Mn2FeWO6 (R3): calculated and measured properties

Lattice constant a: calculated: r2SCAN 5.223 Å | experiment: 5.297 Å (polycrystal, 295 K, synchrotron powder XRD)
Lattice constant c: calculated: r2SCAN 13.91 Å | experiment: 13.939 Å (polycrystal, 295 K, synchrotron powder XRD)